rock-salt NaCl (Fm-3m) was studied in AM05 (remark: without LO-TO splitting), where its highest-frequency Γ mode without LO–TO splitting equals 151 cm-1. As measured, NaCl (Fm-3m) has a highest zone-centre phonon of 164 cm⁻¹ (film, far-infrared transmission).
rock-salt barium monoselenide (No. 225) was studied in DFT-PBEsol (remark: without LO-TO splitting), where its highest-frequency Γ mode without LO–TO splitting equals 107 cm-1. As measured, it has a highest zone-centre phonon of 100 cm⁻¹ (infrared reflection TO mode).
ilmenite nickel titanium trioxide (No. 148) was studied in AM05 (remark: without LO-TO splitting), where its highest-frequency Γ mode without LO–TO splitting equals 647 cm-1. When it is measured, the highest zone-centre phonon is 705 cm⁻¹ (powder, Raman spectroscopy).
rock-salt NaBr (Fm-3m) was studied in MS2 (remark: without LO-TO splitting), where its highest-frequency Γ mode without LO–TO splitting equals 140 cm-1. Measurements on NaBr (Fm-3m) find a highest zone-centre phonon of 135 cm⁻¹ (film, far-infrared transmission).
Within optB88-vdW, CoSb3 (Im-3) (remark: without LO-TO splitting) is found to have a highest-frequency Γ mode without LO–TO splitting of 253 cm-1. Measurements on CoSb3 (Im-3) find a highest zone-centre phonon of 275 cm⁻¹ (infrared reflectivity).
Ta4AlC3 (P63/mmc) was studied in PET-MAD, harmonic, on a structure that the potential relaxed and DFT didn't (remark: without LO-TO splitting), where its highest-frequency Γ mode without LO–TO splitting equals 643 cm-1. Experiment gives it a highest zone-centre phonon of 685 cm⁻¹ (α, highest Raman-active mode, E1g, Raman spectroscopy).
indium monoantimonide was studied in vdW-DF3-opt2 (remark: without LO-TO splitting), where its highest-frequency Γ mode without LO–TO splitting equals 169 cm-1. Experimentally, it has a highest zone-centre phonon of 179.5 cm⁻¹ (300 K, THz-TDS and far-FTIR reflectivity).
barium manganese trioxide (No. 186) was studied in SCAN (remark: without LO-TO splitting), where its highest-frequency Γ mode without LO–TO splitting equals 686 cm-1. In the lab, BaMnO3 (P63mc) shows a highest zone-centre phonon of 660 cm⁻¹ (single crystal, 295 K, Raman).
LiH (Fm-3m) was studied in DFT (LDA) (remark: without LO-TO splitting), where its highest-frequency Γ mode without LO–TO splitting equals 648 cm-1. Measurements on LiH (Fm-3m) find a highest zone-centre phonon of 592 cm⁻¹ (zone-centre TO phonon).
cubic SrF2 (Fm-3m) was studied in B3LYP (remark: without LO-TO splitting), where its highest-frequency Γ mode without LO–TO splitting equals 277 cm-1. Experiment gives it a highest zone-centre phonon of 383 cm⁻¹ (fluorite, 300 K).
aluminium nitride (No. 216) was studied in r2SCAN+D4 (remark: without LO-TO splitting), where its highest-frequency Γ mode without LO–TO splitting equals 671 cm-1. Experimentally, AlN (F-43m) has a highest zone-centre phonon of 646 cm⁻¹ (film, infrared spectroscopic ellipsometry).
cubic barium difluoride (No. 225) was studied in revPBE+D3 (remark: without LO-TO splitting), where its highest-frequency Γ mode without LO–TO splitting equals 231 cm-1. As measured, BaF2 (Fm-3m) has a highest zone-centre phonon of 240.9 cm⁻¹ (fluorite, single crystal, 300 K, Raman spectroscopy).
Within PBEsol, harmonic, on the crystal relaxed again in that, zincochromite (zinc chromite) (remark: without LO-TO splitting) is found to have a highest-frequency Γ mode without LO–TO splitting of 668 cm-1. Experimentally, it has a highest zone-centre phonon of 688 cm⁻¹ (cubic spinel, single crystal, 300 K, Raman scattering).
rock-salt EuS (Fm-3m) was studied in HSE06+D3 (remark: without LO-TO splitting), where its highest-frequency Γ mode without LO–TO splitting equals 190 cm-1. Experimentally, it has a zone-centre TO phonon of 178.4 cm⁻¹ (cubic, IR measurement).